GW (G0W0@PBE) run on YScAlN3 [P3m1, No. 156], biaxial ε∥ = -3%, (0001) plane finished: calculated electronic band gap = 0.86 eV
GW (G0W0@PBE) run on TlInS2-III finished: calculated electronic band gap = 0.58 eV [measured: TlInS2 (layered, C2/c): band gap 2.28 eV (fundamental absorption edge)]
HSE06@PBE run on rock-salt BaSe [Fm-3m], -1.5% uniaxial strain along [110] finished: calculated electronic band gap = 2.66 eV [measured: unstrained BaSe (Fm-3m): band gap 3.6 eV]
PW91 run on ZrPtGe [F-43m], -1% uniaxial strain along [110] finished: calculated electronic band gap = 1.12 eV